With r2SCAN+rVV10, we obtain for C₁₂H₁₆FeN₂O₈ in P1̄ a V/N of 8.5 Å3/atom. As measured, it has a volume of 9.07 Å³/atom (293 K, diffraction).
With r2SCAN, we obtain for Cs₂F₅NaNbO in I4mm a V/N of 17.5 Å3/atom.
With r2SCAN, we obtain for Mg5CuGa2 in P63/mmc a V/N of 19.5 Å3/atom.
With r2SCAN, we obtain for SrNi2Sb2 in I4/mmm a V/N of 21.3 Å3/atom.
Calculations on C₁₀H₂₀N₂O₆ in P2₁/c with r2SCAN+rVV10 yield a V/N of 8.4 Å3/atom.
Calculations on FeNb₃Se₆ in P6₃22 with r2SCAN yield a V/N of 20.4 Å3/atom.
With r2SCAN, we obtain for MgAu2Al in P63/mmc a V/N of 17.9 Å3/atom.
Calculations on Cs4KI5 in I4/mmm with r2SCAN+rVV10 yield a V/N of 54.1 Å3/atom.
Calculations on Ag₂CdCs₂ in R3̄m with r2SCAN+rVV10 yield a V/N of 45.9 Å3/atom.
Calculations on BFO₃Pb₂ in P6₃/m with r2SCAN yield a V/N of 16.1 Å3/atom. Experimentally, BFO3Pb2 (P63/m) has a volume of 15.75 Å³/atom (296 K, diffraction).
Calculations on AgIrMnO₆ in P3̄1c with r2SCAN yield a V/N of 11.3 Å3/atom.
Calculations on PdPt₂Zn₃Zr₃ in P6̄2m with r2SCAN yield a V/N of 17.3 Å3/atom.